formula	space group	case	theory	result	measured
tetragonal ZnCdMg₂S₄	P4̄m2	-	r²SCAN+D4	calculated direct band gap 2.904 eV	-
4H-SiC	P63mc	+1.6% uniaxial strain along [11-20]	HSE06	calculated direct band gap 4.404 eV	unstrained SiC (cubic, F-43m): smallest direct gap 6.0 eV (300 K)
monoclinic ZnMgK₂STe₂	Cm	at the lattice parameters of K₂ZnCdSTe₂	HSE06	calculated direct band gap 2.917 eV	-
tetragonal AlGa₂NP₂	I4̄m2	-	revPBE0	calculated direct band gap 2.250 eV	-
tetragonal GaIn₄P₄As	I4̄m2	-	HSE06	calculated direct band gap 1.232 eV	-
CaSb2ZrO6	R3	-	HSEsol	calculated direct band gap 4.478 eV	-
AlBN2	Pm	at 10 GPa	HSE06	calculated direct band gap 4.439 eV	-
orthorhombic MoMg₃P₄	Pmn2₁	-0.5% uniaxial deformation along [100]	LDA	calculated direct band gap 0.831 eV	-
K2HfH6	P-62m	-	HLE16	calculated direct band gap 4.534 eV	-
Al2Ga2P2BiSb	Pmm2	-	HISS	calculated direct band gap 0.938 eV; GH 43.45 GPa; VRH Young's modulus 108.3 GPa; isotropic Poisson ratio (VRH) 0.247; vL (polycrystal) 5.117 km/s; aggregate shear-wave velocity VS 2.967 km/s	-
hexagonal ZrMgSe₂	P6₃/mmc	-	N12-SX	calculated direct band gap 1.297 eV	-
trigonal ZnPb₅S₆	P3̄m1	at the lattice parameters of Pb₅CdS₆	HSE12	calculated direct band gap 1.115 eV	-
triclinic NbLiO₃	P1̄	-	HSE06	calculated direct band gap 5.239 eV	NbLiO3 (R3c): smallest direct gap 4.0 eV (single crystal, 298 K, direct transition)
orthorhombic Al₂PSb	Pmc2₁	-	HSE06	calculated direct band gap 1.457 eV	-
trigonal GaSnKF₆	P312	-	DD-RSH-CAM	calculated direct band gap 7.469 eV	-
orthorhombic CuYBaSe₃	Cmcm	-3% biaxial strain parallel to (001)	HSE06	calculated direct band gap 2.002 eV	-
orthorhombic SrO₂	Immm	+2% uniaxial deformation along [100], cell otherwise fixed	DD-r²SCANH	calculated direct band gap 6.171 eV	-
tetragonal ZnCdSSe	P4̄m2	-	RS-DDH+SOC	calculated direct band gap 2.091 eV	Cd0.5Zn0.5S0.5Se0.5 (wurtzite, P63mc): band gap 2.43 eV (film, 300 K, optical transmission)
orthorhombic Zn₂SrO₃	Immm	-	HSE06	calculated direct band gap 3.671 eV	-
tetragonal Al₅N₂As₃	I4̄m2	-	r²SCAN+D3(BJ)-ATM	calculated direct band gap 1.887 eV	-
tetragonal Sn₂HgMgP₄	I4̄	+1.6% uniaxial deformation along [001]	LDA	calculated direct band gap 0.377 eV	-
In2SSe2	Cm	-	HSE06	calculated direct band gap 1.236 eV	-
monoclinic SnCdAu₂SeSTe₂	Cm	-	r2SCAN	calculated direct band gap 0.236 eV	-
tetragonal VNa₂KO₄	I4̄2m	-	DD-PBE0	calculated direct band gap 7.710 eV	-